LiZnP in F-43m | DFT (PBE) | formation energy per atom -0.57 eV atom⁻¹
Yb3AsN in Pm-3m | r2SCAN meta-GGA | bulk modulus 74 GPa
TlSr2I5 in I4/mcm | DFT (PBE) | cell volume per atom 41.0 A^3/atom
Co3Th3Sb4 in I-43d, cubic | r2SCAN meta-GGA | formation energy per atom -0.71 eV atom⁻¹
MgLi2Si in F-43m, cubic | r2SCAN meta-GGA | magnetic moment per atom 0.00 μ_B/atom
LiBaF3 (lithium barium fluoride) in Pm-3m, cubic | r2SCAN meta-GGA | cell volume per atom 12.6 A^3/atom
Au3Ac3Sb4 in I-43d, cubic | HSE06 hybrid DFT | calculated minimum direct energy gap 1.02 eV
ZnCr4Sb4Te in R3m, rhombohedral | r2SCAN meta-GGA | theoretical density 6.54 g cm⁻³ | energy above the lowest-energy combination of other phases 35 meV per atom | E_coh per atom 2.98 eV atom⁻¹ | DOS at the Fermi level 0.29 per eV per atom
Y2Se3 (yttrium sesquiselenide) in Fddd, orthorhombic | HSE06 hybrid DFT | calculated electronic band gap 2.15 eV
Co6MgB6 in Cmmm, orthorhombic | r2SCAN meta-GGA | formation energy per atom -0.23 eV atom⁻¹
Sr2NiWO6 (strontium nickel tungstate) in P2, monoclinic | r2SCAN+U | calculated electronic band gap 1.32 eV; vs expt.: Sr2NiWO6 (I4/m): band gap = 3.17 eV (powder, diffuse reflectance)
As2O5 (diarsenic pentoxide) in C2/c, monoclinic | HSE06 hybrid DFT | calculated minimum direct energy gap 3.89 eV
Zn2Co2Ca in I4/mmm, tetragonal | r2SCAN meta-GGA | theoretical density 5.77 g cm⁻³ | E_coh per atom 2.79 eV atom⁻¹ | DOS at the Fermi level 0.387 per eV per atom
Pt3Ca2O8 in R-3m, rhombohedral | r2SCAN+rVV10 | cell volume per atom 13.1 A^3/atom; vs expt.: volume = 13.13 Å³/atom (diffraction)
PtTl2I4Cl2 in P21/c, monoclinic | r2SCAN+rVV10 | cell volume per atom 32.7 A^3/atom
MgPH2Br in Pmm2, orthorhombic | r2SCAN meta-GGA | calculated minimum direct energy gap 3.75 eV
ZnBiO2Br in P4mm, tetragonal | r2SCAN+rVV10 | theoretical density 6.84 g cm⁻³ | energy above the lowest-energy combination of other phases 53 meV per atom
cubic perovskite thallium manganese chloride in Pm-3m, cubic | r2SCAN+U+rVV10 | magnetic moment per atom 0.00 μ_B/atom
GaScO3 in R3c, rhombohedral | DFT (PBE) | cell volume per atom 11.0 A^3/atom
InCuRb2I6 in I4, tetragonal | r2SCAN+rVV10 | formation energy per atom -0.94 eV atom⁻¹
sulvanite copper niobium sulfide | HSEsol | cell volume per atom 20.5 A^3/atom; vs expt.: volume = 20.80 Å³/atom (294 K, diffraction)
AuKSe in P-6m2, hexagonal | HSE06 hybrid DFT | calculated electronic band gap 0.00 eV
Mg3CaS4 in Pmn21, orthorhombic | r2SCANh | calculated minimum direct energy gap 4.49 eV | theoretical density 2.05 g cm⁻³ | energy above the lowest-energy combination of other phases 101 meV per atom
WMn2Br7 in C2/m, monoclinic | r2SCAN+U+rVV10 | formation energy per atom -0.93 eV atom⁻¹